Computed values

Calculations on ScCrC2 in P4/nmm with DFT-HSE06 yield a volume of 10.2 Å³ per atom. Calculations on Hf₃B₂ in P4/mbm, No. 127 with PET-OMat-S (machine-learned potential) yield a volume of 14.6 Å³ per atom. With MACE-MPA-0 (machine-learned potential), we obtain for Hf₃Ta₄TiSi₄ in Amm2, No. 38 ((001) in-plane biaxial strain of +1%) a volume of 17.2 Å³ per atom. Calculations on BeCu₂PbSe₄ in Ama2, No. 40 with DFT-r2SCAN yield a volume of 22.5 Å³ per atom. With PET-OMat-S (machine-learned potential), we obtain for Sr2Pd2Al in Fdd2 (+1% biaxial strain in the (001) plane) a volume of 25.4 Å³ per atom. Measurements on unstrained Sr2Pd2Al (Fdd2) find a volume of 24.52 Å³/atom (293 K, diffraction). Calculations on Ba2ZnBi2 in Cmc21 with PET-OMat-S (machine-learned potential) yield a volume of 39.6 Å³ per atom. Experiment gives Ba2ZnBi2 (Ibam) a volume of 36.96 Å³/atom (200 K, diffraction). Calculations on EuCu4Sn2 in I4/mcm with HISS yield a volume of 18.5 Å³ per atom. Calculations on Hf₂FePtSb₂ in I4̄2d, No. 122 ((001) in-plane biaxial strain of +2.4%) with DFT-PBEsol yield a volume of 20.1 Å³ per atom.